Calculated properties

Formula; Symmetry; Case; Theory; Remark; Result; expt.
AgCuY2C; No. 123; -; DFT-r2SCAN; -; "a 4.969 Å; unit-cell parameter c 3.823 Å; D_calc 6.357 g/cm^3; average distance from each atom to its closest neighbor 2.385 Å; average distance from Ag to its 22 nearest neighbors 3.580 Å"; -
AgLi2NaI4; No. 121; -1.5% uniaxial strain parallel to [110]; DFT-r2SCAN; -; "a 6.577 Å; unit-cell parameter c 13.35 Å; D_calc 3.752 g/cm^3; average distance from each atom to its closest neighbor 2.826 Å; minimum first-shell distance around Na 3.032 Å; maximum distance from Na to its first-shell neighbors 3.032 Å"; -
Al3MnTiHf2; No. 183; +2% uniaxial strain parallel to [11-20]; DFT-r2SCAN; doubtful; "a 5.228 Å; unit-cell parameter c 5.108 Å; D_calc 7.336 g/cm^3; average distance from each atom to its closest neighbor 2.666 Å; minimum first-shell distance around Hf 2.954 Å; maximum distance from Hf to its first-shell neighbors 3.322 Å"; -
ZrYAs; No. 129; -; DFT-r2SCAN; -; "a 4.120 Å; unit-cell parameter c 7.914 Å; D_calc 6.306 g/cm^3; average distance from each atom to its closest neighbor 2.946 Å"; -
HgCdS2; No. 115; at a pressure of 8 GPa; DFT-HSE06; -; "a 4.040 Å; unit-cell parameter c 11.35 Å; D_calc 6.763 g/cm^3; average distance from each atom to its closest neighbor 2.466 Å"; -
CsRbSe; F-43m; -; DFT-HSE06; -; "a 8.276 Å; D_calc 3.484 g/cm^3; average distance from each atom to its closest neighbor 3.584 Å"; -
Nb2Co; I4/mcm; -3% biaxial strain in the (110) plane; DFT-r2SCAN; -; "a 6.106 Å; unit-cell parameter c 4.850 Å; D_calc 9.011 g/cm^3; average distance from each atom to its closest neighbor 2.538 Å; minimum first-shell distance around Nb 2.545 Å; maximum distance from Nb to its first-shell neighbors 3.325 Å"; -
AlLuCl6; No. 5; -; HSE06+D3; -; "a 6.372 Å; lattice parameter b 11.04 Å; unit-cell parameter c 6.412 Å; D_calc 3.235 g/cm^3; average distance from each atom to its closest neighbor 2.364 Å; angle β between the conventional lattice vectors a and c 109.3 °"; -
Bi2O2S; P-3m1; -; DFT-HSE06; -; "a 3.953 Å; unit-cell parameter c 6.768 Å; D_calc 8.738 g/cm^3; average distance from each atom to its closest neighbor 2.442 Å; minimum first-shell distance around Bi 2.313 Å; maximum distance from Bi to its first-shell neighbors 2.382 Å"; -
SnSr2; No. 225; at a pressure of 2 GPa; DFT-r2SCAN; -; "a 7.839 Å; D_calc 4.053 g/cm^3; average distance from each atom to its closest neighbor 3.394 Å; minimum first-shell distance around Sr 3.394 Å; maximum distance from Sr to its first-shell neighbors 3.394 Å; volumetric strain -6.294 %"; SnSr2 (NiSiTi type, Pnma) at ambient pressure: density 4.29 g/cm³ (X-ray diffraction)
AlGaInBP4; No. 82; -; DFT-r2SCAN; -; "a 5.352 Å; unit-cell parameter c 10.62 Å; D_calc 3.779 g/cm^3; average distance from each atom to its closest neighbor 2.177 Å"; -
cubic FeBaO3; No. 221; -; DFT-r2SCAN; -; "a 3.939 Å; D_calc 6.551 g/cm^3; average distance from each atom to its closest neighbor 2.133 Å; minimum first-shell distance around Fe 1.970 Å; maximum distance from Fe to its first-shell neighbors 1.970 Å"; "a = 3.97 Å (cubic perovskite, powder); FeBaO3 (perovskite type): density 6.303 g/cm³ (X-ray cell volume)"